{"formula": "rhombohedral MgCd3S2Se2", "sg": "R3m, #160", "case": "at p = 3 GPa", "xc": "DFT-LDA", "V/N [A^3/atom]": 24.3}
{"formula": "tetragonal Pt3Zn", "sg": "P4/mmm, #123", "experimental value": "Pt3Zn (Pm-3m): volume = 14.75 Å³/atom (diffraction)", "xc": "r²SCAN+rVV10", "V/N [A^3/atom]": 14.6}
{"formula": "Zn3S2Se", "sg": "Pmn21", "xc": "Stillinger-Weber (force field)", "V/N [A^3/atom]": 20.9}
{"formula": "tetragonal SrAuSn2Si", "sg": "I4mm, #107", "xc": "r2SCAN meta-GGA", "V/N [A^3/atom]": 24.6}
{"formula": "Ta2WTi", "sg": "Fm-3m", "xc": "vdW-DF-cx", "V/N [A^3/atom]": 16.8}
{"formula": "MgPdZn2", "sg": "P4/mmm", "xc": "vdW-DF-cx", "V/N [A^3/atom]": 14.9}
{"formula": "rhombohedral LiBiS2", "sg": "R-3m, #166", "case": "-1.5% isotropic strain within the (0001) plane", "xc": "DFT-LDA", "V/N [A^3/atom]": 19.8}
{"formula": "orthorhombic Al4AsBi3", "sg": "Pmm2, #25", "xc": "SevenNet-l3i5 (machine-learned potential)", "V/N [A^3/atom]": 31.2}
{"formula": "orthorhombic PrIrPt", "sg": "Imma, #74", "xc": "DFT (PBEsol)", "V/N [A^3/atom]": 18.1}
{"formula": "BaSnV2O8", "sg": "P-3m1", "xc": "BEEF-vdW", "V/N [A^3/atom]": 17.2}
{"formula": "monoclinic Ca2Zr3O8", "sg": "C2/m, #12", "xc": "DFT (PBEsol)", "V/N [A^3/atom]": 14.1}
{"formula": "tetragonal Ba2RuAgC", "sg": "P4/mmm, #123", "xc": "DFT (PBEsol)", "V/N [A^3/atom]": 25.5}
{"formula": "hexagonal MgTi2B6", "sg": "P6/mmm, #191", "xc": "MS-B86bl", "V/N [A^3/atom]": 8.9}
{"formula": "monoclinic NbP2", "sg": "C2/m, #12", "case": "+0.5% isotropic strain within the (001) plane", "xc": "HSEsol", "remark": "doubtful: the cell isn't fully relaxed", "V/N [A^3/atom]": 15.6}
{"formula": "K2InBr5", "sg": "C2", "xc": "AM05", "V/N [A^3/atom]": 42.1}
{"formula": "trigonal LiRuF6", "sg": "P312, #149", "case": "+1.2% isotropic strain within the (0001) plane", "xc": "HSE06 hybrid DFT", "V/N [A^3/atom]": 12.6}